DFT results

MEAM (force field) run on V2Pt3 in I4/mmm finished: average volume per atom = 14 Å^3/atom
r2SCAN run on CuCoS₂ in P2₁/m, No. 11 finished: ΘD (elastic) = 363.3 K
evGW0@r2SCAN run on alpha-BiI finished: calculated widest gap in the density of states around EF = 1.409 eV, calculated E_gap (HOMO-LUMO) = 1.409 eV [experiment: band gap 0.17 eV (roughly, a direct gap, at 80 K, by angle-resolved photoemission, on a single crystal)]
r2SCAN run on PtPd₄Bi(100) in C2/m, No. 12, 9.3 Å thick finished: surface energy = 1.1 J m⁻²
HSE06 run on Ti₂AlC MAX phase in P6₃/mmc, No. 194, Mo_Al, 1 out of 8 finished: electronic density of states near the Fermi level (within about 0.4 eV) = 0.408 states/eV per atom
r2SCAN run on rock-salt indium(III) arsenide in Fm-3m, cubic, substitutional Br on the As site, 1 in 16 (remark: doubtful) finished: substitution energy = -1.8 eV
r2SCAN run on BaMn₂PAs in I4mm, No. 107, Al_Mn, 1 out of 10 finished: spin polarization near EF = -29.73 %, total magnetization of the cell = 40.78 μB, largest local spin magnetic moment μ_spin = 4.170 μB
PBEsol run on ordered Cd₀.₄Zn₀.₆Te in Cm, No. 8, Al_Cd (site 2 of 2), 1 out of 6 finished: substitution energy = 1.1 eV
r2SCAN+SOC run on A15 Nb₃Ir, Ge_Nb, 1 out of 24 finished: substitution energy = 0.5 eV
MACE-MPA-0 (machine-learned potential) run on GeSb2Te4 in R3m, Cu substituting for Ge, 1 in 4 (remark: doubtful: it includes the strain energy of another functional's geometry) finished: substitution energy = 0.5 eV
PBEsol run on Hf₂TiO₆(001) in P4₂/mnm, No. 136, 18.7 Å thick finished: calculated band gap = 2.7 eV
PBEsol run on Ga₃AlP₂Sb₂ in R3m, No. 160 (remark: without LO-TO splitting) finished: maximum zone-center phonon frequency (no LO-TO splitting) = 422 cm^-1
CAM-B3LYP run on InGa3Al4As8 in C2 finished: calculated widest gap in the density of states around EF = 4.162 eV, calculated E_gap (HOMO-LUMO) = 4.162 eV
PBEsol run on CsCaMnCl6 in C2, (100) surface, 3.5 Å film finished: net spin moment = 0.4 μB/atom
HSE06 run on Nb3O2N in P4/mmm (remark: doubtful: it includes the strain energy of another functional's geometry) finished: mixing enthalpy with respect to Pm-3m NbO and Pm-3m NbN = -131.5 meV atom⁻¹
PBEsol run on Ta4Nb5 in I4/mmm, (100) surface, 19.7 Å film finished: surface energy = 2.7 J m⁻²
optB88-vdW run on BiFeAl₂O₆ in R3, No. 146, V_O⁰ (4-fold site), relative to the pure elements, supercell of 40 atoms (remark: not the ground state; doubtful: it includes the strain energy of another functional's geometry) finished: formation energy = 3.5 eV
HSE06 run on Pb2CdS3 in P-3m1 finished: calculated widest gap in the density of states around EF = 1.320 eV, calculated E_gap (HOMO-LUMO) = 1.320 eV
HSE06 run on 4H-SnS₂, Li_Sn, 1 out of 8 (remark: doubtful: it includes the strain energy of another functional's geometry) finished: substitution energy = 3.3 eV
PET-OMat-S (machine-learned potential) run on ZnInAsTe in R3m, No. 160 finished: G_Hill = 23.21 GPa, Hill-averaged Young's modulus = 59.24 GPa, elastic modulus C11 = 81.36 GPa, elastic modulus C12 = 29.64 GPa, elastic modulus C13 = 22.25 GPa, elastic modulus C33 = 86.49 GPa
WC run on Cu₄As(110) in I4/m, No. 87, 8.2 Å thick finished: electronic density of states near the Fermi level (within about 0.2 eV) = 0.355 states/eV per atom
HSE12s run on Nb₂CN in Cmc2₁, No. 36 finished: calculated band gap = 0.0 eV
r2SCAN run on Cd₃SeTe₂ in P6₃mc, No. 186, Sb_Te (site 2 of 2), 1 out of 12 finished: a-axis lattice constant = 4.520 Å, c = 22.40 Å, average of the 4 shortest interatomic distances from the doping site = 2.771 Å, relative change in volume per atom = -0.148 %
r2SCAN+SOC run on ZrPtSi in P6₃mc, No. 186, V_Si⁰, periodic cell with 36 atoms finished: electronic density of states near the Fermi level (within about 0.4 eV) = 0.298 states/eV per atom